According to r2SCAN+SOC, RuCo2Ga (Fm-3m, No. 225) has a calculated band gap of 0.00 eV.
At the optB88-vdW level, Ni2SiO4 (Fd-3m, No. 227) (+1.6% biaxial strain parallel to (110), zero out-of-plane strain) shows a net magnetic moment μ of 0.57 μB/atom.
According to AM05, Zr2MoAu (P4/mmm, No. 123) has a volume per atom of 18.6 Å³ per atom.
According to r2SCAN, KInSi (P-6m2, No. 187) has an average nearest-neighbor distance of 2.970 Å, a lattice constant a of 4.455 Å, a cell parameter along the c axis of 5.500 Å and a mean In-site bond distance (CN = 3) of 2.572 Å.
At the PBE0 level, ellisite (Tl3AsS3) (R3m) shows a calculated min. direct gap of 2.323 eV.
At the r2SCAN level, CuBC4N4 (P-43m, No. 215) shows a lowest Γ-point phonon frequency excluding acoustic modes (imaginary reported as negative) of 82.64 cm-1, an ε∞ (isotropic average) of 3.121, a long-wavelength index of refraction (isotropic average) of 1.767 and a ne − no of 0.000.
According to PBEsol, Ti6VMoC4 (R3m) has a formation energy from the elements of -0.61 eV atom⁻¹.
According to PET-OMat-S+D3(BJ) (machine-learned potential), 4H-SnS2 has a volume per atom of 22.7 Å³ per atom.
According to SCAN, Al7P2As3Sb2 (R3m) (remark: doubtful: it includes the strain energy of another functional's geometry) has a formation energy from the elements of -0.48 eV atom⁻¹.
At the HSE06 level, ZnLa2 (C2/c, No. 15) shows a density of states N(E) averaged over approximately EF ± 0.2 eV of 0.944 states/eV per atom.
At the HSE06 level, HgZn2SSe2 (P3m1) shows a calculated min. direct gap of 1.016 eV and a reciprocal of the direction-averaged inverse hole effective mass of 0.280 m0.
At the PBEsol level, LiCrBr4 (I-4, No. 82) shows a calculated band gap of 0.00 eV.
At the PET-MAD-S 1.6 (machine-learned potential) level, Pb2CdSn2S5 (R-3m) (+1.5% biaxial strain in the (0001) plane) (remark: without LO-TO splitting) shows a highest phonon wavenumber at q = 0 (without LO–TO splitting) of 246 cm-1.
According to r2SCAN, In5P4Sb (I-4m2) (-2% biaxial strain in the (001) plane) has a lowest Γ-point phonon frequency excluding acoustic modes (imaginary reported as negative) of 36.97 cm-1.
According to MVS, Sc2AsPSe8 (P1, No. 1) (remark: doubtful) has a reciprocal of the direction-averaged inverse hole effective mass of 0.609 m0.
At the r2SCAN+D3(BJ) level, CdHOBr (P6_3mc, No. 186) (+4.5% equibiaxial strain in (0001)) shows an εs of 10.3.
According to r2SCAN, Ba2CdH6 (Fm-3m) has an εs of 20.4.
According to HISS, W3Pt6CoCu2 (Cmmm, No. 65) has a density of states N(E) averaged over approximately EF ± 0.4 eV of 0.325 states/eV per atom, a spin polarization ratio near the Fermi energy of -5.36 %, a largest local magnetic moment (spin contribution) of 2.106 μB and a ΔH_mix relative to WPt2Cu (P4/mmm) and WPt2Co (P4/mmm) of 16.72 meV per atom.
At the Stillinger-Weber (force field) level, Hg4SSe2Te (R3m, No. 160) (remark: without LO-TO splitting) shows a highest phonon wavenumber at q = 0 (without LO–TO splitting) of 330 cm-1.
At the OFR2 level, Ta2CoRu5 (I4/mmm, No. 139) shows a formation energy from the elements of -0.17 eV atom⁻¹.
According to HSE06, GaAl2As3 (P3m1, No. 156) (+0.8% equibiaxial strain in (11-20)) has a calculated min. direct gap of 1.866 eV.
At the LDA level, TaIrSn (F-43m) (remark: without LO-TO splitting) shows a highest phonon wavenumber at q = 0 (without LO–TO splitting) of 201 cm-1.
According to r2SCAN+D3(BJ), As4Se3 (R-3m, No. 166) (at a pressure of 6 GPa) has a volume per atom of 20.3 Å³ per atom.
According to PET-MAD-S 1.6 (machine-learned potential), Cd4SSeTe2 (R3m, No. 160) (remark: without LO-TO splitting) has a highest phonon wavenumber at q = 0 (without LO–TO splitting) of 264 cm-1.
At the WC level, CuAu-type NbIr shows a density of states N(E) averaged over approximately EF ± 0.2 eV of 0.813 states/eV per atom and a mean Fermi velocity ⟨vF⟩ of 6.165 10⁵ m/s.
At the AM05 level, VMoF6 (R-3, No. 148) (remark: doubtful: it includes the strain energy of another functional's geometry) shows a formation energy from the elements of -2.42 eV atom⁻¹.
According to PBEsol, coesite (SiO2) has a lowest Γ-point phonon frequency excluding acoustic modes (imaginary reported as negative) of 75.86 cm-1, an ε∞ (isotropic average) of 2.682 and a long-wavelength index of refraction (isotropic average) of 1.637. When SiO2 (C2/c) is measured, the refractive index is 1.596 (coesite, at 589 nm, mean index). When SiO2 (amorphous) is measured, the electronic permittivity is 2.25.
According to LC-ωPBE, Cu2GaBS4 (I-4, No. 82) (+1.5% uniaxial strain parallel to [100]) has a volume per atom of 16.0 Å³ per atom.
According to HISS, 2H-WSe2 (P63/mmc) (+2.4% shear strain between [11-20] and [1-100]) has a calculated min. direct gap of 2.122 eV. Measurements on unstrained WSe2 (P63/mmc) find a smallest direct gap of 1.62 eV (300 K, piezoreflectance).
At the M06-SX level, PtSeO4 (I-4, No. 82) shows a calculated min. direct gap of 3.838 eV.
At the PBEsol level, Y3Au2Ga (P4/mmm, No. 123) (-0.75% uniaxial strain parallel to [100]) shows a lowest Γ-point phonon frequency excluding acoustic modes (imaginary reported as negative) of 48.32 cm-1.
At the PBEsol level, InAl2NP2 (I-4m2, No. 119) (under uniaxial strain of -4.5% in the [001] direction, other dimensions fixed) shows a total energy per atom referenced to zero strain of 12.49 meV per atom and an applied uniaxial stress (σ > 0 for tension) of -4.981 GPa.